Simulation summary

GGA-PBEsol gives SrZnGe<sub>2</sub>O<sub>6</sub> (space group R-3) an elastic tensor component C<sub>33</sub> of 182.6 GPa, an elastic tensor component C<sub>44</sub> of 26.85 GPa, a Hill-averaged Poisson ratio of 0.293, a polycrystalline longitudinal sound velocity of 6.081 km/s, a polycrystalline transverse sound velocity of 3.288 km/s and a θ<sub>D</sub> from the mean sound velocity of 462.1 K.

LDA gives ordered Mo<sub>2.5</sub>W<sub>0.5</sub>Ru<sub>2</sub> (space group P4/mmm) (remark: doubtful: it includes the strain energy of another functional's geometry) a formation energy of 0.27 eV atom⁻¹.

GGA-PBEsol predicts that ordered In<sub>0.5</sub>Ga<sub>1.5</sub>O<sub>3</sub> (space group Cm) has a CBM effective mass of 0.22 mₑ.

PET-MAD-S 1.6 (machine-learned potential) gives Nb<sub>2</sub>P<sub>3</sub> (niobium phosphide) (space group Cmcm) a bulk modulus of 148 GPa.

GGA-PBEsol predicts that ScCsSe2 (space group R-3m) has a CBM effective mass of 0.50 mₑ.

rVV10 gives C<sub>2</sub>H<sub>4</sub>Sb<sub>4</sub> (space group Cc) a V/N of 20.1 A^3/atom.

LDA predicts that BeZnTe<sub>2</sub> (beryllium zinc telluride) (space group Pm) (Pm ordering, 58% unlike pairs) (remark: doubtful: it includes the strain energy of another functional's geometry) has an energy relative to the Pna21 ordering of 6.713 meV per atom.

r²SCAN gives AuAg<sub>6</sub> intermetallic (space group R-3m) (at p = 10 GPa) a cell length a of 4.510 Å, a cell length c of 19.31 Å, a calculated density of 12.36 g/cm³ and an average distance from each atom to its closest neighbor of 2.750 Å.

SCAN predicts that BaNiIrSi<sub>2</sub> (barium nickel iridium silicide) (space group I-4m2) (using the BaPtIrSi<sub>2</sub> cell parameters) has a density of states within about 0.2 eV of the Fermi energy of 0.517 states/eV per atom.

HSE gives Ba<sub>6</sub>SnO<sub>8</sub> (barium tin oxide) (space group Fm-3m) a calculated E<sub>g</sub> (direct) of 2.906 eV.

Experimentally, unstrained Cu2CdSnS4 (I-42m) has a band gap of 1.45 eV. HSE gives stannite Cu2CdSnS4 (space group I-42m) (+0.5% uniaxial strain along [110]) a calculated E<sub>g</sub> (direct) of 1.220 eV, an energy difference ΔE with respect to the unstrained lattice of 0.116 meV per atom and a uniaxial stress (tension positive) of 0.383 GPa.

GGA-PBEsol predicts that Ba<sub>5</sub>BiPO<sub>2</sub> (space group Cm) has a CBM effective mass of 0.73 mₑ.

GGA-PBEsol predicts that Hf<sub>3</sub>Sc<sub>3</sub>CoSb<sub>2</sub> (hafnium scandium cobalt antimonide) (space group P-62m) (remark: without LO-TO splitting) has a highest Γ-point phonon frequency of 226 cm^-1.

GGA-PBEsol predicts that AlB2-type CrB<sub>2</sub> (space group P6/mmm) ((0001) in-plane biaxial strain of +3%, no out-of-plane cell relaxation) has a lowest optical phonon frequency at Γ (imaginary shown as negative) of 384.6 cm^-1.

MACE-MPA-0 (machine-learned potential) gives Fe<sub>2</sub>Co<sub>3</sub>Ga intermetallic (space group P-3m1) a formation energy of -0.17 eV atom⁻¹.

GGA-PBEsol predicts that CsSbF<sub>4</sub> (space group C2) (remark: doubtful) has a harmonic mean of the directional hole effective masses of 4.744 mₑ.